When Cs2PbGeI6 (Fm-3m) is calculated with PBE, the m_h* (harmonic average over directions) is 0.064 m0.
When perovskite MgGeO3 (Pnma) (-3% uniaxial strain along [001]) is calculated with MACE-MPA-0 (machine-learned potential), the strain energy per atom is 8.060 meV atom⁻¹ and the stress along the uniaxial loading direction (positive for tension) is -9.037 GPa.
When NbAs (Fm-3m) is calculated with r2SCAN, the electronic density of states near the Fermi level (within about 0.2 eV) is 0.877 states/eV per atom.
When Co3Te4 (Fd-3m) is calculated with LDA (VWN), the maximum site-projected spin moment is 0.000 μB.
When Ca3Mg3Gd2 (R-3m) is calculated with PET-OMat-S (machine-learned potential), the bulk elastic modulus is 26 GPa.
We ran r2SCAN+D3(BJ) on InScO3 (R-3c) and found that its atomic volume is 12.2 A^3/atom.
When GeTe (Pnma) is calculated with rVV10, the atomic volume is 29.1 A^3/atom. In the lab, GeTe (Fm-3m) shows a volume of 27.16 Å³/atom (diffraction).
When Cu4InAu3Sn4 (P4mm) is calculated with PBE, the ΔE_f is -0.06 eV/atom.
We ran GFN1-xTB (tight binding) on SnSi3CGe3 (Cm) (-1% uniaxial strain along [100]) and found that its strain energy per atom is 0.719 meV atom⁻¹ and its stress along the uniaxial loading direction (positive for tension) is -1.151 GPa.
We ran PBE on Ga4NP3 (P-4m2) (+6.75% shear strain between [100] and [001]) and found that its conduction-band effective mass is 0.08 m0.
When TiMnN (I-4m2) is calculated with PBE, the ΔE_f is -0.82 eV/atom.
We ran SevenNet-0 (machine-learned potential) on La2MgGe3Si3 (Amm2) (remark: doubtful: it relaxed to a cell whose proportions differ from the given one's by over 8%) and found that its lowest zone-center optical phonon frequency (negative if imaginary) is -108.7 1/cm.
We ran PBE on ordered Sn0.5Ge0.5Si2P4 (Pm) and found that its electronic density of states near the Fermi level (within about 0.4 eV) is 0.167 states/eV per atom.
When ordered Cd0.5Zn0.5Te (R-3m) (constrained to the PbZnTe2 lattice) is calculated with PBEsol, the mean distance to the closest neighbouring atom is 2.983 Å and the mean Cd-site bond distance (CN = 6) is 3.095 Å.
When CdS (F-43m) (constrained to the CdSe lattice) is calculated with PW91, the calculated lowest direct bandgap is 0.767 eV. Experiment gives unstrained CdS (P63mc) a band gap of 2.45 eV (298 K).
We ran PBEsol on RhCo11 (Pmm2) (10 GPa) and found that its lattice parameter a is 2.462 Å, its cell length b is 11.82 Å, its c-axis lattice parameter is 4.238 Å, its mass density is 10.11 g/cm³, its mean distance to the closest neighbouring atom is 2.399 Å and its smallest first-neighbour distance of cobalt is 2.380 Å.
When ordered Sn0.75Si0.25O2 (Cmmm) is calculated with PBE, the atomic volume is 11.4 A^3/atom.
When ordered InAs0.5Sb0.5 (Pmm2) is calculated with PBEsol, the atomic volume is 24.6 A^3/atom.
We ran HSE06 on brannerite CdV2O6 and found that its calculated E_gap is 3.49 eV.
When ZnZrO2Se (P4/mmm) is calculated with PBEsol, the atomic volume is 17.8 A^3/atom.
We ran LDA on InN (P6_3/mmc) and found that its isotropic shear modulus μ (Hill approximation) is 43.94 GPa, its E_VRH is 121.6 GPa, its relative energy vs. the wurtzite polymorph is 316.9 meV atom⁻¹ and its ν_H is 0.383.
We ran LAK on PtCu3 (Pm-3m) and found that its atomic volume is 13.2 A^3/atom.
We ran PBE on ordered Hf0.25Zr0.25Ti0.5O2 (C222) ((001) biaxial strain, ε = +1.5%) and found that its lattice parameter a is 5.620 Å, its cell length b is 10.36 Å, its c-axis lattice parameter is 5.441 Å, its mass density is 5.175 g/cm³, its mean distance to the closest neighbouring atom is 2.006 Å and its smallest first-neighbour distance of titanium is 1.996 Å.
We ran PBE on Sr3Fe2O6 (I4/mmm) (remark: doubtful: it includes the strain energy of another functional's geometry) and found that its ΔE_f is -2.11 eV/atom. As measured, Sr3Fe2O6 (I4/mmm) has a formation enthalpy of -684.6 kcal/mol (298 K).